Calculated properties

CsRb3H2Br2 (space group I4/mmm) / SevenNet-0 (machine-learned potential) / shear modulus (Hill average) 14.18 GPa / Young's modulus (Hill average) 35.40 GPa / elastic constant C11 39.32 GPa / elastic constant C12 2.72 GPa / elastic constant C13 22.35 GPa / elastic constant C33 59.46 GPa
AlBNAs (space group Pmm2), in the GaBNAs lattice / DFT (PBEsol) / density of states within about 0.2 eV of the Fermi level 0.305 states/eV per atom / mean Fermi velocity 5.890 10⁵ m/s
Mn2ZrTiO6 (space group R3), +0.5% [1-100] uniaxial strain / PBE+U / net moment 0.00 μB per atom
WC-type MoN, (0001) in-plane biaxial strain of +1.5% / DFT (PBE) / volume 10.5 Å³ per atom [experiment: unstrained MoN (P63mc): volume = 10.01 Å³/atom (diffraction)]
NbP (space group P63/mmc) / DFT (PBEsol) / density 5.453 g/cm³ / mean distance to the nearest neighbour 2.429 Å / lattice constant a 4.208 Å / lattice constant c 4.921 Å / shortest distance from Nb to another atom 2.429 Å [experiment: NbP (tetragonal, I41md): density = 6.5 g/cm³ (298 K)]
Ag2NiSn (space group F-43m), -1.5% strain along the [001] axis, no transverse cell relaxation / DFT (PBEsol) / mean distance to the nearest neighbour 2.739 Å / shortest distance from Sn to its first shell of neighbours 2.739 Å / longest distance from Sn to its first shell of neighbours 2.739 Å
KLaHf2O6 (space group P4/mmm) / DFT (PBE) / volume 14.2 Å³ per atom
Ti2S3O (space group Amm2) / DFT (PBEsol) / calculated band gap 0.00 eV
Ga4N3P (space group P3m1) / PET-MAD-S 1.6 (machine-learned potential) (remark: doubtful: it includes the strain energy of another functional's geometry) / energy of formation -0.08 eV per atom
ordered Sn0.5Ge0.5Te (space group P4/mmm) / DFT (PBEsol) / volume 28.5 Å³ per atom
ordered Ga0.75In0.25P (space group P3m1) / PBE+D3(BJ) (remark: doubtful: it includes the strain energy of another functional's geometry) / energy of formation -0.34 eV per atom
Cd2GeSiO6 (space group R3), +1.6% [0001] uniaxial strain / DFT (PBEsol) (remark: without LO-TO splitting) / top optical phonon 709 cm⁻¹
TiVGe2 (space group Pmmm), at 3 GPa / DFT (PBEsol) / lattice constant a 3.479 Å / lattice constant b 3.734 Å / lattice constant c 4.455 Å / density 7.004 g/cm³ / mean distance to the nearest neighbour 2.552 Å / shortest distance from Ge to its first shell of neighbours 2.552 Å
CuMg (space group Pm-3m) / DFT (PBEsol) / density of states within about 0.2 eV of the Fermi level 0.290 states/eV per atom / mean Fermi velocity 11.54 10⁵ m/s
Ni3Cu3Sn2 (space group Pm) / DFT (r2SCAN) / density of states within about 0.2 eV of the Fermi level 0.452 states/eV per atom
Hf2ZrTiN4Br4, free-standing 2D crystal, +2.25% equibiaxial in-plane strain / DFT (PBE) / calculated band gap 1.26 eV
CoTe (space group P63/mmc) / SevenNet-0 (machine-learned potential) / volume 17.5 Å³ per atom
In2GaSb3 (space group P3m1), -3% strain along the [0001] axis, no transverse cell relaxation / DFT (PBEsol) / mean distance to the nearest neighbour 2.706 Å / shortest distance from In to its first shell of neighbours 2.768 Å / longest distance from In to its first shell of neighbours 2.778 Å
NaLiHfMoO6 (space group R3) / DFT (PBEsol) / volume 11.4 Å³ per atom
Ag3Mo (space group Fm-3m) / MACE-MPA-0 (machine-learned potential) (remark: not the ground state) / lowest optical phonon at the zone centre (negative if imaginary) 103.9 cm⁻¹
Co3TeO6 (space group R3) / DFT (PBEsol) (remark: not the ground state) / net moment 0.90 μB per atom
Sn7SSe3Te3 (space group Cm) / PET-OMat-S (machine-learned potential) / volume 30.0 Å³ per atom
Fe8Co7Pd (space group P4/mmm) / EAM (force field) / elastic constant C44 122.4 GPa / Poisson's ratio (Hill average) 0.345 / longitudinal speed of sound in a polycrystal 5.574 km/s / transverse speed of sound in a polycrystal 2.714 km/s / elastic Debye temperature 401.2 K
Re2Si (space group I4/mmm) / SCAN (remark: doubtful: it includes the strain energy of another functional's geometry) / energy of formation -0.23 eV per atom
ZnGeN2 (space group R3m) / vdW-DF-cx / bulk modulus 157 GPa
Ba2NbSnO6 (space group P4/mmm), (001) in-plane biaxial strain of +1.5% / revPBE / density of states within about 0.2 eV of the Fermi level 0.107 states/eV per atom
Hf2ZrTiO8 (space group C222) / DFT (PBE) / calculated smallest direct gap 2.955 eV
FeCo3Pt2 (space group P3m1) / DFT (PBEsol) / energy of formation 0.06 eV per atom
Ba2Ge (space group Pnma), +2% [100] uniaxial strain / DFT (PBE) / lattice constant a 8.743 Å / lattice constant b 5.440 Å / lattice constant c 10.15 Å / density 4.780 g/cm³ / mean distance to the nearest neighbour 3.360 Å / shortest distance from Ba to its first shell of neighbours 3.341 Å [experiment: Ba2Ge (Pnma): a = 8.38, b = 5.48, c = 10.04 Å (diffraction, on the paper's own axes)]
Zr6CN3 (space group R3) / DFT (LDA) / energy of formation -1.56 eV per atom
VWN2 (space group Pmm2) / DFT (PBEsol) / bulk modulus 378 GPa
WMoO4 (space group Cmmm), +1.5% uniaxial strain along [010] / RPBE / density of states at the Fermi level 0.295 states/eV per atom